First-principles data

NbTa2ReSe8 (P3m1) was studied in rev-vdW-DF2, where its density equals 8.146 g/cm³, its mean distance to the nearest neighbour equals 2.585 Å, its lattice constant a equals 3.433 Å, its lattice constant c equals 25.43 Å and its mean distance from the Se site to its 3 nearest neighbours equals 2.586 Å. platinum nickel silicide (PtNiSi) (F-43m) was studied in PBEsol, where its bulk modulus equals 209 GPa. gallium aluminum phosphide (Ga<sub>2</sub>AlP<sub>3</sub>) (P3m1) (P3m1 order with 33% unlike pairs) was studied in PBEsol, where its volume equals 20.2 Å³/atom. MgZn2O3 (Cmc21) (Cmc21 order with 33% unlike pairs) was studied in MACE-MPA-0+D3(BJ) (machine-learned potential), where its volume equals 12.1 Å³/atom. berlinite (AlPO<sub>4</sub>) (P3<sub>1</sub>21) (-2.4% biaxial strain in the (11-20) plane, other dimensions held) was studied in r2SCAN, where its shortest distance from Al to its first shell of neighbours equals 1.730 Å and its longest distance from Al to its first shell of neighbours equals 1.741 Å. SnPtS4 (P2/m) was studied in PBE+D3(BJ), where its volume equals 20.0 Å³/atom. Within PBE, V10Sn3Si3 (P-62m) (on the lattice of V10Ge3Si3) is found to have a density of states within about 0.4 eV of the Fermi level of 0.788 states/eV per atom. Within PBE, FeRh2Pd (P4mm) (on the lattice of FeCo2Pd) is found to have a density of states within about 0.2 eV of the Fermi level of 1.226 states/eV per atom, a mean Fermi velocity of 3.195 10⁵ m/s, a spin polarisation near the Fermi level of -4.33 %, a largest spin moment on one atom of 2.565 μB, a Drude plasma energy (mean over directions) of 6.232 eV and a Drude plasma energy (in the basal plane) of 6.786 eV. Within MS2, RbPdIn (F-43m) (at 1.5 GPa) is found to have a volume of 28.8 Å³/atom. Mo2S3Se (P3m1) (-1.5% uniaxial strain along [1-100]) was studied in PBE+D3(BJ), where its energy relative to the unstrained cell equals 2.668 meV/atom and its uniaxial stress, positive in tension equals -3.221 GPa. Within r2SCAN+rVV10, BiVAs<sub>2</sub>Cl<sub>2</sub> (Pm) is found to have a density of states within about 0.2 eV of the Fermi level of 0.216 states/eV per atom, a spin polarisation near the Fermi level of -39.86 % and a largest spin moment on one atom of 2.011 μB. ZnZrH6 (R-3m) was studied in PBEsol, where its volume equals 6.6 Å³/atom. CsLiMoO4 (Cm) was studied in LDA (remark: doubtful: it includes the strain energy of another functional's geometry), where its formation energy equals -2.26 eV/atom. trigonal AlInGa2O6 (P-3m1) was studied in MACE-MPA-0 (machine-learned potential), where its bulk modulus equals 175 GPa. 211 MAX phase Nb<sub>2</sub>AlC was studied in PBE, where its volume equals 14.6 Å³/atom. A two-dimensional structure of P (+0.8% biaxial strain in its plane) was studied in vdW-DF-C09, where its ionization potential equals 5.03 eV. tungsten iron boride (WFe<sub>2</sub>B<sub>3</sub>) (Cmcm) was studied in SevenNet-l3i5 (machine-learned potential), where its bulk modulus equals 249 GPa. Sb4S3Te3 (Cm) was studied in PBE+D3(BJ), where its mean distance from the Sb site to its first shell of neighbours equals 2.835 Å. cerium cobalt oxide (CeCoO<sub>3</sub>) (R-3c) was studied in PET-OMat-S (machine-learned potential), where its volume equals 11.7 Å³/atom. intermetallic SrHg<sub>2</sub> (P6/mmm) was studied in PBEsol+D3(BJ), where its formation energy equals -0.59 eV/atom. Within rev-vdW-DF2, Ge<sub>2</sub>SbGaTe<sub>5</sub> (P3m1) (+2.4% biaxial strain in the (0001) plane) is found to have a lattice constant a of 4.296 Å, a lattice constant c of 16.28 Å, a density of 6.221 g/cm³, a mean distance to the nearest neighbour of 2.953 Å, a shortest distance from Sb to its first shell of neighbours of 3.021 Å and a longest distance from Sb to its first shell of neighbours of 3.210 Å. InScO3 (C2/m) (at 10 GPa) was studied in PBEsol, where its longest distance from O to its first shell of neighbours equals 2.375 Å and its change in volume equals -5.827 %. Measurements on unstrained GaAs (F-43m) find a volume of 22.59 Å³/atom (diffraction). Within PBE, zinc-blende GaAs (F-43m) (+0.8% uniaxial strain along [110]) is found to have a volume of 23.8 Å³/atom. Within PET-OMat-S (machine-learned potential), intermetallic MoAg (P2<sub>1</sub>/m) (remark: without LO-TO splitting) is found to have a highest zone-center phonon of 219 cm-1. sigma-Ta<sub>2</sub>Al (P4<sub>2</sub>/mnm) was studied in PBE, where its density of states within about 0.4 eV of the Fermi level equals 0.636 states/eV per atom. strontium tungsten oxide (Sr<sub>2</sub>WO<sub>5</sub>) (C2/m) was studied in PBEsol, where its density equals 5.313 g/cm³, its mean distance to the nearest neighbour equals 1.990 Å, its lattice constant a equals 12.70 Å, its lattice constant b equals 6.077 Å, its lattice constant c equals 7.471 Å and its β of the conventional cell equals 107.8 °. Within PBE, In<sub>2</sub>GeSiO<sub>7</sub> (Cm) (remark: doubtful) is found to have a hole mass (harmonic mean over directions) of 1.728 m_e. Within PBE+D3, Ge<sub>2</sub>SiN<sub>4</sub> (Cc) (-0.5% biaxial strain in the (001) plane) is found to have a computed band gap of 2.61 eV. Experimentally, Bi2Se3 (R-3m) has a band gap of 0.3 eV (298 K). Within GW (G₀W₀@PBEsol), rhombohedral Bi<sub>2</sub>Se<sub>3</sub> (R-3m) is found to have a computed band gap of 0.41 eV. tantalum titanium carbide (Ta<sub>2</sub>TiC<sub>3</sub>) (P-3m1) (-2.25% biaxial strain in the (11-20) plane, other dimensions held) was studied in PBE, where its mean distance to the nearest neighbour equals 2.160 Å, its shortest distance from C to its first shell of neighbours equals 2.142 Å and its longest distance from C to its first shell of neighbours equals 2.214 Å. Within LDA, intermetallic IrPtCoAl<sub>3</sub> (P4mm) is found to have a density of states within about 0.2 eV of the Fermi level of 0.385 states/eV per atom. Within r2SCAN, cobalt magnesium oxide (CoMg<sub>3</sub>O<sub>4</sub>) (Pm) (remark: doubtful: it includes the strain energy of another functional's geometry) is found to have a formation energy of -2.41 eV/atom.